Calculated properties

In the lab, MnO (Fm-3m) shows a = 4.445 Å (rocksalt, 300 K, diffraction). Calculations on manganosite (manganese(II) oxide) with revPBE+D3 (remark: D3 may have made this false) yield a lattice constant a of 4.457 Å.
When HoRh2 (Fd-3m) is measured, a = 7.426 Å (C15 Cu2Mg type). Calculations on cubic Laves phase HoRh2 with r²SCAN+D3 yield a lattice constant a of 7.425 Å.
In experiments on ScB2 (P6/mmm), a = 3.142, c = 3.508 Å (single crystal, 213 K, single-crystal X-ray diffraction). Calculations on AlB2-type scandium diboride with MS2 yield a lattice constant a of 3.127 Å and a lattice constant c of 3.527 Å.
Measurements on CdF2 (Fm-3m) find a = 5.39 Å (cF12). With revPBE+D3, we obtain for cubic cadmium fluoride a lattice constant a of 5.476 Å.
Experimentally, MgS (F-43m) has a = 5.62 Å (zincblende). With r²SCANh, we obtain for B3 magnesium sulfide a lattice constant a of 5.658 Å.
In experiments on CoB (Pnma), a = 5.247, b = 3.045, c = 3.954 Å (Guinier powder XRD, on the paper's own axes). With B3LYP, we obtain for orthorhombic CoB (cobalt monoboride) (space group Pnma, orthorhombic) a lattice constant a of 5.157 Å, a lattice constant b of 3.066 Å and a lattice constant c of 3.885 Å.
With LDA, we obtain for monoclinic K3SmAs2S8 (space group C2/c, monoclinic) a lattice constant a of 10.122 Å, a lattice constant b of 18.259 Å, a lattice constant c of 8.563 Å and a cell angle β of 116.41 degrees.
In experiments on InTaO4 (P2/c), a = 4.826, b = 5.775, c = 5.155 Å (wolframite, powder XRD, on the paper's own axes). Calculations on wolframite indium tantalate with HSE06+D3 yield a lattice constant a of 4.811 Å, a lattice constant b of 5.753 Å, a lattice constant c of 5.132 Å and a cell angle β of 91.30 degrees.
With r²SCAN0, we obtain for monoclinic Pb2O3 (lead sesquioxide) (space group P2_1/c, monoclinic) a lattice constant a of 7.556 Å, a lattice constant b of 5.610 Å, a lattice constant c of 7.832 Å and a cell angle β of 113.10 degrees.
Experimentally, KHF2 (I4/mcm) has a = 5.67, c = 6.81 Å (tetragonal). Calculations on α-KHF2 (space group I4/mcm) with r²SCAN+D4 yield a lattice constant a of 5.598 Å and a lattice constant c of 6.704 Å.
Experiment gives La2O3 (Ia-3) a = 11.38 Å (bixbyite type). Calculations on bixbyite lanthanum oxide with B3LYP yield a lattice constant a of 11.462 Å.
Measurements on LiMgVO4 (Cmcm) find a = 5.628, b = 8.612, c = 6.238 Å (293 K, diffraction, on the paper's own axes). With revPBE, we obtain for orthorhombic lithium magnesium vanadium oxide (LiMgVO4) (space group Cmcm, orthorhombic) a lattice constant a of 5.747 Å, a lattice constant b of 8.744 Å and a lattice constant c of 6.358 Å.